First-principles data

MACE-MPA-0 (machine-learned potential) gives rhombohedral C5 Nb4 V1 in R-3m (-1% biaxial strain in the (11-20) plane) a mean atomic volume of 10.8 Å³ per atom.
DFT (PBE) gives trigonal ordered Hg<sub>0.5</sub>Cd<sub>0.5</sub>Se in P3m1 (on the lattice of HgZnSe2) (remark: without LO-TO splitting) a highest optical phonon frequency at Γ of 205 cm-1.
DFT (r2SCAN) gives SrPbO3 in Pm-3m a mean atomic volume of 15.2 Å³ per atom. Experimentally, SrPbO3 (Pnma) has a volume of 14.54 Å³/atom (diffraction).
SevenNet-l3i5+D3(BJ) (machine-learned potential) gives CdZnSe2 in R3m a ΔH<sub>f</sub> of -0.59 eV/atom.
DFT (PBEsol) predicts that monoclinic Cu5 Ni1 in C2/m (-1.5% biaxial strain in the (001) plane) has a length of lattice vector a of 4.273 Å, a b-axis lattice constant of 7.414 Å, a unit-cell parameter c of 4.365 Å, a ρ<sub>calc</sub> of 9.534 g/cc, an average nearest-neighbour interatomic distance of 2.463 Å and a d<sub>min</sub>(Ni–first shell) of 2.469 Å.
PET-MAD-S 1.6 (machine-learned potential) predicts that rhombohedral Ag1 F2 H1 in R-3m has a Hill shear modulus of 3.24 GPa, a Hill Young's modulus E<sub>H</sub> of 9.48 GPa, a C<sub>11</sub> of 47.18 GPa, a C<sub>12</sub> of 39.37 GPa, a C<sub>13</sub> of 52.81 GPa and a C<sub>33</sub> of 88.55 GPa.
PET-OMAD-S (machine-learned potential) predicts that tetragonal Bi1 Lu1 Pt1 in P4<sub>2</sub>/mmc has a mean atomic volume of 24.7 Å³ per atom.
DFT (PBEsol) predicts that orthorhombic Nb1 O6 Zr2 in Immm has an electronic DOS in a window of about ±0.2 eV centered on the Fermi energy of 0.648 states/eV per atom.
mBJ gives anatase TiO<sub>2</sub> (-1.5% biaxial strain in the (100) plane) a directionally averaged hole effective mass (harmonic mean) of 1.859 m_0. Experiment gives unstrained TiO2 (anatase, I41/amd) a hole mass of 0.8 m_e (298 K).
DFT (r2SCAN) predicts that Li2TaNbO6 in R3 (at 4 GPa) has a directionally averaged hole effective mass (harmonic mean) of 1.999 m_0.
LAK gives HfZrN in Pm (+1.5% biaxial strain in the (001) plane) a calculated band gap E<sub>g</sub> of 0.00 eV.
DFT (PBE) gives rutile TaO<sub>2</sub> a ΔH<sub>f</sub> of -2.59 eV/atom.
DFT (PBE) predicts that Li2VNbO6 in R3 (on the lattice of Li2TaNbO6) has an average nearest-neighbour interatomic distance of 1.860 Å and a ⟨d⟩ from the V site to its 6 NNs of 1.961 Å.
DFT (PBEsol) gives monoclinic La2 Mg1 O6 Ti1 in P2<sub>1</sub>/c a d<sub>min</sub>(La–first shell) of 2.381 Å and a longest La–neighbour distance in the first coordination sphere of 2.777 Å.
DFT (PBE) predicts that cubic Sb in Fm-3m has a mean atomic volume of 27.4 Å³ per atom. Experiment gives it a volume of 24.49 Å³/atom (diffraction).
PBE+D4 predicts that tetragonal F1 P1 Sr1 Zn1 in P4/nmm has an effective mass of electrons of 0.25 m_0.
DFT (PBE) gives tetragonal Br3 Li6 N1 in I4/m (started as I4/m) a mean atomic volume of 18.0 Å³ per atom. Measurements on Br3 Li6 N1 (Fm-3m) find a volume of 17.59 Å³/atom (diffraction).
PBE0 gives tetragonal O6 Sr2 Ti1 Zr1 in P4mm a calculated band gap E<sub>g</sub> of 4.17 eV.
PET-MAD-S 1.6 (machine-learned potential) predicts that monoclinic C1 Ge1 Si1 Sn1 in Cm (at 20 GPa) has a mean atomic volume of 14.6 Å³ per atom.
PBE+rVV10L gives rhombohedral Cd1 Se1 Si1 Te2 in R3m (-3.6% biaxial strain in the (0001) plane) (remark: doubtful: the k-mesh, or the interpolation on it, may be too coarse) an electronic DOS in a window of about ±0.2 eV centered on the Fermi energy of 0.436 states/eV per atom.
TPSS predicts that hexagonal Lu1 O4 P1 in P6<sub>2</sub>22 has a directionally averaged hole effective mass (harmonic mean) of 4.023 m_0.
GFN1-xTB (tight binding) predicts that monoclinic ordered In<sub>0.5</sub>Ga<sub>0.5</sub>N in Cm (-3% uniaxial strain along [001]) has an E(ε) − E(0) of 4.527 meV atom⁻¹ and a uniaxial stress σ (positive in tension) of -3.087 GPa.
r2SCAN+D3(BJ) gives cubic Ba2 Si1 in Fm-3m a mean atomic volume of 42.4 Å³ per atom.
PET-OMat-S+D3(BJ) (machine-learned potential) predicts that cubic Ba1 O6 Sr1 Ti2 in Fm-3m (+0.5% biaxial strain in the (110) plane) has a mean atomic volume of 12.5 Å³ per atom.
LAK predicts that In2GaAlN4 in P1 (P1 order with 56% unlike pairs) has a calculated band gap E<sub>g</sub> of 1.25 eV.
DFT (PBEsol) predicts that WZ InP (remark: without LO-TO splitting) has a highest optical phonon frequency at Γ of 326 cm-1. When InP (zincblende, F-43m) is measured, the highest zone-centre phonon is 308.2 cm⁻¹ (4.2 K, quoted from earlier work).
rSCAN predicts that WC-type NbN (at 9 GPa) has a calculated band gap E<sub>g</sub> of 0.00 eV. Experimentally, NbN (Fm-3m) at ambient pressure has a band gap of 0 eV (a metal, no gap).
PBE+D3(BJ) gives a two-dimensional (2D) nanosheet of Br2 Cd1 (on the lattice of HgBr2) an ionisation energy of 6.97 eV.
GFN1-xTB (tight binding) gives hexagonal BN (-2% biaxial strain in the (0001) plane) (remark: doubtful) a directionally averaged hole effective mass (harmonic mean) of 1.204 m_0.
PET-OMat-S (machine-learned potential) gives HfZrPdAl in F-43m a Hill shear modulus of 3.18 GPa, a Hill Young's modulus E<sub>H</sub> of 9.46 GPa, a C<sub>11</sub> of 112.0 GPa, a C<sub>12</sub> of 107.9 GPa, a C<sub>44</sub> of 4.31 GPa and a ν<sub>H</sub> of 0.486.
HSE06@PBE gives wurtzite ZnSe in P63mc (-2% biaxial strain in the (0001) plane) a calculated band gap E<sub>g</sub> of 2.20 eV. Experimentally, unstrained ZnSe (wurtzite, P63mc) has a band gap of 2.79 eV (300 K, direct, light polarized normal to c, photoconductivity).
DFT-LDA gives Si2N2O in Cmc21 (+2.4% uniaxial strain along [100]) a lowest zone-center optical phonon frequency (negative if imaginary) of 184.7 cm-1, a ⟨ε<sub>∞</sub>⟩ of 3.377 and an isotropically averaged refractive index n(λ → ∞) of 1.838. In experiments on unstrained Si2N2O (sinoite, Cmc21), the refractive index is 1.855 (at 589 nm, greatest principal value).